DFT results

With HSE06+D3, we obtain for NaYTe4O10 [P4_2/nbc, #133] a theoretical minimum direct band gap of 4.58 eV.
Calculations on perovskite NaMgF3 [Pnma, #62] with r2SCAN0 yield a theoretical minimum direct band gap of 10.87 eV.
Measurements on Ba2GdInSe5 (Cmc21) find a band gap of 2.24 eV (diffuse reflectance). With revPBE+D3, we obtain for Ba2GdInSe5 [Cmc21] a theoretical minimum direct band gap of 1.17 eV.
Experiment gives KSb (P21/c) a band gap of 0.9 eV. Calculations on KSb [P21/c] (on the r2SCAN+rVV10 structure) with evGW0 yield a theoretical minimum direct band gap of 1.72 eV.